Calculated properties

With HSEsol, we obtain for hexagonal AuY3Mg3Si2 (space group P-62m) a theoretical band gap of 0.00 eV.

As measured, unstrained CdCN2 (R-3m) has a volume of 13.10 Å³/atom (diffraction). Calculations on rhombohedral CdCN2 (space group R-3m) (-1.5% uniaxial strain along [11-20]) with BLYP yield an atomic volume of 14.2 Å³/atom.

With rVV10, we obtain for tetragonal AlIn2Lu (space group P4/mmm) a near-Fermi-level density of states (DOS, window half-width ≈ 0.2 eV) of 0.440 states/eV per atom.

Calculations on tetragonal HgPb3Se4 (space group P4/mmm) with r²SCAN yield a ΔH_f of -0.51 eV/atom.

With r²SCAN, we obtain for orthorhombic ordered Ga0.5Al0.5BAs2 (space group Amm2) an atomic volume of 18.0 Å³/atom.

In experiments on unstrained SrS (rock salt, Fm-3m), the band gap is 4.3 eV (indirect). Calculations on B1 SrS (+1.6% uniaxial strain along [111]) with AM05 yield a theoretical band gap of 2.45 eV.

With HSE06, we obtain for In3Al3NP5 (space group P3m1) a theoretical band gap of 0.32 eV.

Experimentally, unstrained TeO3 (VF3-type rhombohedral (phase I, beta-TeO3), R-3c) has a band gap of 3.25 eV (powder). With LDA, we obtain for β-TeO3 (+1.6% biaxial strain in the (10-10) plane, other dimensions held) a theoretical band gap of 1.24 eV.